Computed values

## Al(SeO$_{4}$)F (#15), calculated at 300 K
r²SCAN results
lattice thermal conductivity κ$_{L}$ in the a direction: 5.9 W/m-K
phonon thermal conductivity along b: 6.3 W/m-K
lattice thermal conductivity κ$_{l}$ in the c direction: 6.6 W/m-K

## Ca$_{2}$ScVO$_{6}$ (#14), calculated at 300 K
r²SCAN results
lattice thermal conductivity κ$_{L}$ in the a direction: 3.3 W/m-K
phonon thermal conductivity along b: 3.1 W/m-K
lattice thermal conductivity κ$_{l}$ in the c direction: 3.3 W/m-K

## minrecordite CaZn(CO$_{3}$)$_{2}$, calculated at 600 K
r²SCAN results
lattice thermal conductivity κ$_{L}$ in the a direction: 2.5 W/m-K
phonon thermal conductivity along b: 2.5 W/m-K
lattice thermal conductivity κ$_{l}$ in the c direction: 2.1 W/m-K

## BaTaSbO$_{6}$ (#163), calculated at 600 K
r²SCAN results
lattice thermal conductivity κ$_{L}$ in the a direction: 2.7 W/m-K
phonon thermal conductivity along b: 2.7 W/m-K
lattice thermal conductivity κ$_{l}$ in the c direction: 1.3 W/m-K

## CsSmS$_{2}$ (#166), calculated at 300 K
r²SCAN+rVV10 results
lattice component of thermal conductivity (κ$_{l}$): 3.6 W/m-K
κ$_{lat}$ without phonon-isotope scattering: 3.7 W/m-K
κ$_{L}$ at 100 nm grain size: 2.6 W/m-K
lattice heat diffusivity: 2.7 mm²/s
volumetric heat capacity at constant volume: 1.31 MJ/(m³ K)
heat-capacity-weighted relative anharmonic linewidth (% of phonon frequency): 1.7

## majindeite (Mg$_{2}$Mo$_{3}$O$_{8}$), calculated at 300 K
r²SCAN+U results
lattice thermal conductivity κ$_{L}$ in the a direction: 23 W/m-K
phonon thermal conductivity along b: 23 W/m-K
lattice thermal conductivity κ$_{l}$ in the c direction: 12 W/m-K

## W3MoS8 (P-6m2), at 600 K
r²SCAN+rVV10 results
lattice component of thermal conductivity (κ$_{l}$): 58 W/m-K
κ$_{lat}$ without phonon-isotope scattering: 66 W/m-K
κ$_{L}$ at 100 nm grain size: 23 W/m-K
lattice heat diffusivity: 27 mm²/s
volumetric heat capacity at constant volume: 2.19 MJ/(m³ K)
heat-capacity-weighted relative anharmonic linewidth (% of phonon frequency): 0.36

## Ce3Cu3Sb4 (I-43d), at 300 K
r²SCAN results
lattice component of thermal conductivity (κ$_{l}$): 2.6 W/m-K
κ$_{lat}$ without phonon-isotope scattering: 2.6 W/m-K
κ$_{L}$ at 100 nm grain size: 1.9 W/m-K
lattice heat diffusivity: 1.5 mm²/s
volumetric heat capacity at constant volume: 1.71 MJ/(m³ K)
heat-capacity-weighted relative anharmonic linewidth (% of phonon frequency): 1.1
lab value: thermal conductivity = 1.6 W/(m K) (300 K, less the electrons' part)

## Ba$_{2}$Sr$_{2}$Fe$_{4}$O$_{11}$ (#65), calculated at 600 K
r²SCAN+U results
remark: metallic, and in good metals electrons carry most of the heat; the lattice part leaves out scattering by electrons, so may be too high
lattice component of thermal conductivity (κ$_{l}$): 2.2 W/m-K
κ$_{lat}$ without phonon-isotope scattering: 2.2 W/m-K
κ$_{L}$ at 100 nm grain size: 1.9 W/m-K
lattice heat diffusivity: 0.70 mm²/s
volumetric heat capacity at constant volume: 3.10 MJ/(m³ K)
heat-capacity-weighted relative anharmonic linewidth (% of phonon frequency): 7.3

## AgGeSiP$_{3}$ (#8), calculated at 300 K
r²SCAN results
lattice component of thermal conductivity (κ$_{l}$): 11 W/m-K
κ$_{lat}$ without phonon-isotope scattering: 11 W/m-K
κ$_{L}$ at 100 nm grain size: 4.5 W/m-K
lattice heat diffusivity: 6.0 mm²/s
volumetric heat capacity at constant volume: 1.78 MJ/(m³ K)
heat-capacity-weighted relative anharmonic linewidth (% of phonon frequency): 1.1

## Cs₄Pa₃US₁₂ (Im-3m, no. 229), at 300 kelvin
r²SCAN+rVV10 results
lattice component of thermal conductivity (κ$_{l}$): 3.3 W/m-K
κ$_{lat}$ without phonon-isotope scattering: 3.3 W/m-K
κ$_{L}$ at 100 nm grain size: 2.7 W/m-K
lattice heat diffusivity: 2.4 mm²/s
volumetric heat capacity at constant volume: 1.35 MJ/(m³ K)
heat-capacity-weighted relative anharmonic linewidth (% of phonon frequency): 3.0

## Sr2Bi2O5 (Pnma), at 600 K
r²SCAN results
lattice thermal conductivity κ$_{L}$ in the a direction: 1.1 W/m-K
phonon thermal conductivity along b: 1.8 W/m-K
lattice thermal conductivity κ$_{l}$ in the c direction: 2.0 W/m-K

## MgInAlTe$_{4}$ (#82), calculated at 300 K
r²SCAN+rVV10 results
lattice component of thermal conductivity (κ$_{l}$): 3.5 W/m-K
κ$_{lat}$ without phonon-isotope scattering: 3.5 W/m-K
κ$_{L}$ at 100 nm grain size: 2.0 W/m-K
lattice heat diffusivity: 3.0 mm²/s
volumetric heat capacity at constant volume: 1.17 MJ/(m³ K)
heat-capacity-weighted relative anharmonic linewidth (% of phonon frequency): 0.93

## SrLaCuS$_{3}$ (#62), calculated at 600 K
r²SCAN results
lattice thermal conductivity κ$_{L}$ in the a direction: 1.2 W/m-K
phonon thermal conductivity along b: 1.4 W/m-K
lattice thermal conductivity κ$_{l}$ in the c direction: 1.1 W/m-K

## Sr$_{2}$ZnN$_{2}$ (#139), calculated at 600 K
r²SCAN results
lattice component of thermal conductivity (κ$_{l}$): 3.5 W/m-K
κ$_{lat}$ without phonon-isotope scattering: 3.5 W/m-K
κ$_{L}$ at 100 nm grain size: 2.9 W/m-K
lattice heat diffusivity: 1.7 mm²/s
volumetric heat capacity at constant volume: 2.09 MJ/(m³ K)
heat-capacity-weighted relative anharmonic linewidth (% of phonon frequency): 5.0

## MgGa$_{2}$S$_{4}$ (#166), calculated at 300 K
r²SCAN+rVV10 results
lattice component of thermal conductivity (κ$_{l}$): 16 W/m-K
κ$_{lat}$ without phonon-isotope scattering: 17 W/m-K
κ$_{L}$ at 100 nm grain size: 9.0 W/m-K
lattice heat diffusivity: 9.1 mm²/s
volumetric heat capacity at constant volume: 1.78 MJ/(m³ K)
heat-capacity-weighted relative anharmonic linewidth (% of phonon frequency): 1.0